Computed values

Ba3HfTi2N6 (P4/nmm), (001) surface by r2SCAN meta-GGA => r2SCAN E_ads(CH4, molecular) -0.12 eV
trigonal Pt2Ga3 (P-3m1) by r2SCAN meta-GGA => shear modulus G 46 GPa, elastic modulus 124 GPa
monoclinic Ce2Mo3O12 (C2/c) by r2SCAN meta-GGA => density 5.00 g/cc, ΔE vs. competing phases -16 meV per atom, cohesion energy 6.17 eV atom⁻¹ [observed: Ce2Mo3O12 (tetragonal, I41/a): density = 4.83 g/cm³ (298 K)]
wadsleyite (Mg2SiO4) by r2SCAN meta-GGA => heat of formation -3.0 eV atom⁻¹ [observed: formation enthalpy = -2142 kJ/mol (β, 298 K)]
K3SbS3 (P213), (201) surface by r2SCAN+rVV10 => E_surf 0.4 J/m²
perovskite Mn2CrSbO6 (100) surface by r2SCAN+U => E_surf 1.3 J/m²
tetragonal La2Sc3RuSn2 (P4/mmm) by r2SCAN meta-GGA (remark: the magnetic order is undecided) => net magnetic moment μ 0.2 μB/atom
3R-NbSe2 (0001) surface (R3m) by r2SCAN+rVV10 => E_surf 0.2 J/m²
trigonal Zn5I2O12 (0001) surface (P312) by r2SCAN meta-GGA (remark: may be polar) => E_surf 1.2 J/m²
tetragonal LaTh (001) surface (P4/mmm) by r2SCAN meta-GGA => E_surf 0.9 J/m²
monoclinic LaPd11Ag24 (Cm) by r2SCAN meta-GGA => shear modulus G 33 GPa, elastic modulus 90 GPa
monoclinic AgPdF4 (C2/m) by r2SCAN meta-GGA => theoretical band gap Eg 0.4 eV
Sc2Hf14Ga5C10Br (P63/mmc) by r2SCAN meta-GGA => net magnetic moment μ 0.0 μB/atom
tetragonal Ru4ZnGa2Sn (111) surface (P4/mmm) by r2SCAN+rVV10 => workfunction 4.4 eV
tetragonal BaSrScGaSnO3 (101) surface (P4/nmm) by r2SCAN meta-GGA => workfunction 2.8 eV
monoclinic CoP (P21/c) by r2SCAN meta-GGA => shear modulus G 108 GPa, elastic modulus 274 GPa
orthorhombic CdP2 by r2SCANh => mean atomic volume 23 Å³ per atom [observed: volume = 23.07 Å³/atom (diffraction)]
trigonal B17PN18 (P3m1) by HSE06+D3 => mean atomic volume 10 Å³ per atom
tetragonal Ni2B (I4/mcm) by r2SCAN meta-GGA => shear modulus G 114 GPa, elastic modulus 300 GPa
monoclinic TlCa7YCu7F32 (P2) by r2SCAN+U (remark: the magnetic order is undecided) => net magnetic moment μ 0.0 μB/atom
Y4MnS7 (Cm) by HSE06 hybrid DFT => theoretical band gap Eg 1.8 eV
rhombohedral ScInTe2 (R-3m), H(i) defect by r2SCAN+rVV10 => H binding energy (one added atom) -0.80 eV, ΔV on adding one H atom -13.8 Å³, ΔM_tot of the cell on adding one H atom 0.00 Bohr magnetons
orthorhombic YCdScTe4 (001) surface (Imma) by r2SCAN+rVV10 (remark: may be polar) => E_surf 0.6 J/m²
hexagonal BN (P63mc) by HSE06 hybrid DFT => theoretical lowest direct bandgap 9.12 eV [observed: BN (hexagonal (h-BN), P63/mmc): smallest direct gap = 6.4 eV (film, 300 K, photocurrent spectroscopy)]
tetragonal Ti5AlPb2 (P4/mmm) by r2SCAN meta-GGA => net magnetic moment μ 0.0 μB/atom
triclinic AuSeO3 (P-1) by HSE06 hybrid DFT => theoretical lowest direct bandgap 2.32 eV, theoretical band gap with SOC 2.06 eV
tetragonal YZrBi (I4/mmm) by r2SCAN+rVV10 => heat of formation -0.7 eV atom⁻¹
orthorhombic Al7TiTa16O48 (Fmm2) by r2SCAN meta-GGA => density 8.33 g/cc, ΔE vs. competing phases 45 meV per atom, cohesion energy 7.13 eV atom⁻¹
Ba4As2Te (Pnma), (001) surface by r2SCAN+rVV10 => E_surf 0.5 J/m²
CsNbTe2 (P63/mmc) by r2SCAN meta-GGA => shear modulus G 29 GPa, elastic modulus 71 GPa
orthorhombic Na5InO4 (Pmmn) by r2SCAN meta-GGA => shear modulus G 24 GPa, elastic modulus 63 GPa
rhombohedral Mg11Ti3O14 (R3) by r2SCAN meta-GGA => mean atomic volume 9 Å³ per atom